| Formula | Space group | Case | Theory | Calculated band gap [eV] | expt. |
|---|---|---|---|---|---|
| Ag2ZnSiO4 | Pc | +1.6% isotropic strain within the (001) plane | DFT (r2SCAN) | 1.02 | - |
| MgTa2S4 | Imm2 | - | SCAN | 0.29 | - |
| NbS2 | R-3m | -1.2% isotropic strain within the (0001) plane | rev-vdW-DF2 | 0.00 | unstrained NbS2 (P63/mmc): band gap 0 eV (a metal, no gap) |
| Pb4GeSe3Te2 | R-3m | - | r²SCAN+rVV10 | 0.48 | - |
| Pt6Ag2Zn | Fmmm | biaxially strained by +3.6% in the (001) plane, cell otherwise fixed | r²SCAN+SOC | 0.00 | - |
| Ba4CaO5 | I4/m | - | hybrid DFT (HSE06) | 3.52 | - |
| Mo2Se3Te | P-1 | P-1 site ordering, fraction of unlike pairs = 41% | HSE06+D3(BJ) | 0.00 | Mo2Se3Te (alloy, P63/mmc): optical gap 1.42 eV (1 layer, photoluminescence peak) |
| Cs2Cu2ZrTe4 | C222 | - | B1WC | 1.72 | - |
| UV2 | Fd-3m | +4.5% uniaxial strain along [001] | r²SCAN+SOC | 0.00 | - |
| SrCa5Pt3Li3 | Cm | pressure: 2 GPa | hybrid DFT (HSE06) | 0.00 | - |
| BaVSbO6 | P312 | - | DFT (LDA) | 1.54 | - |
| TaW4Cr4 | I4/mmm | -1% isotropic strain within the (001) plane | DFT (r2SCAN) | 0.00 | - |
| Ni4AgSe8 | F-43m | +1.6% uniaxial strain along [111] | hybrid DFT (HSE06) | 0.00 | - |
| BiO2 | I41/amd | - | DFT (PBEsol) | 0.00 | BiO2 (C2/c): optical gap 2.0 eV (at an unstated temperature) |
| PdNiSi | P4/nmm | - | DFT (PBEsol) | 0.00 | - |
| monoclinic InNbO4 | - | uniaxial [010] strain of +1% | hybrid DFT (HSE06) | 4.80 | - |
| C14H4S12 | P-1 | - | N12-SX | 2.11 | - |
| Y3Ni4Ge4 | Immm | - | vdW-DF-cx | 0.00 | - |
| Bi2SbS2 | C2/m | biaxially strained by +4.5% in the (001) plane, cell otherwise fixed | DFT (PBEsol) | 0.16 | - |
| HfSnS4 | C2/m | - | TM | 0.23 | - |
| wurtzite-derived β-CuGaO2 | - | -0.8% isotropic strain within the (010) plane | DFT (r2SCAN) | 0.24 | CuGaO2 (Pna21): optical gap 1.47 eV (at an unstated temperature, by diffuse reflectance, on a powder) |
| Cu2CaGeTe4 | Fmm2 | - | DFT (PBEsol) | 0.54 | - |
| Cd4GeSiO8 | P2/m | - | DFT (r2SCAN) | 1.38 | - |
| Ir4Hg3Si | I4/mmm | - | optB88-vdW | 0.00 | - |
| HfMoSi2C4 | P3m1 | on the lattice of TiMoSi2C4 | DFT (PBEsol) | 0.00 | - |
| NbC | P-6m2 | uniaxial [0001] strain of -0.8% | DFT (PBEsol) | 0.00 | unstrained NbC (phase not stated): band gap 0 eV (a metal, no gap) |
| AgC4N3 | Ima2 | - | DFT (LDA) | 3.24 | - |
| Ba2GaO3Br | P4/nmm | - | MS1 | 1.99 | - |
| CaMg2Ag4 | I4/mmm | on the lattice of BaMg2Ag4 | DFT (PBEsol) | 0.00 | - |
| Sr3Mg2P4 | C2/m | biaxially strained by +2% in the (100) plane, cell otherwise fixed | vdW-DF-cx | 0.00 | - |
| Kr | R-3m | at 8 GPa | rVV10 | 7.39 | Kr (solid, Fm-3m) at ambient pressure: band gap 11.6 eV (single crystal) |
| V2AgO6 | P-1 | - | B1WC | 1.61 | - |